SO$_2$ (#19) (under +1.5% shear between [001] and [010]) was studied in PET-MAD-S 1.6+D3(BJ) (machine-learned potential) (remark: without LO-TO splitting), where its highest phonon wavenumber at q = 0 (without LO–TO splitting) equals 1322 cm^-1. When unstrained SO2 (Aea2) is measured, the highest zone-centre phonon is 1322 cm⁻¹ (infrared absorption).
ordered Ba$_{0.5}$Ca$_{0.5}$AuAs$_{0.75}$P$_{0.25}$ (#8) was studied in DFT-HSE06, where its volume per atom equals 24.4 Å³ per atom.
D022 Pt$_3$Ta (#139) was studied in DFT-HSE06, where its DOS near E$_F$ (about ±0.2 eV) equals 0.264 states/eV per atom and its average band velocity magnitude at E$_F$ equals 7.307 10⁵ m/s.
RbCdYBr5Cl (P1) was studied in DFT-r2SCAN, where its ΔE$_f$ equals -1.94 eV per atom.
Within AM05, Zr2Sn (Cmmm) (remark: doubtful: it includes the strain energy of another functional's geometry) is found to have a ΔE$_f$ of -0.51 eV per atom.
Within DFT-PBEsol, YAg$_2$NaCl$_6$ (#148) is found to have a ΔE$_f$ of -1.48 eV per atom.
Within AM05, RhIr (#187) (remark: without LO-TO splitting) is found to have a highest phonon wavenumber at q = 0 (without LO–TO splitting) of 234 cm^-1.
Within r2SCAN+SOC, ZrIr2Zn (P4/mmm) (-0.75% biaxial strain in the (110) plane) is found to have a volume per atom of 15.4 Å³ per atom.
Within DFT-PBEsol, Ag$_2$PdY$_3$ (#123) is found to have a volume per atom of 22.2 Å³ per atom.
Co$_2$RuFeZr$_2$Sc$_2$ (#107) (biaxial ε$_∥$ = +2.4%, (001) plane) was studied in DFT-HSE06, where its DOS near E$_F$ (about ±0.2 eV) equals 0.274 states/eV per atom, its energy difference ΔE with respect to the unstrained lattice equals 19.72 meV per atom and its average in-plane stress (σ$_{xx}$ + σ$_{yy}$)/2 (tensile > 0) equals 8.095 GPa.
Within DFT-r2SCAN, CuNb (#10) is found to have a volume per atom of 14.8 Å³ per atom.
Within DD-RSH-CAM, 3R-AlCuO$_2$ is found to have a calculated minimum direct band gap of 5.303 eV.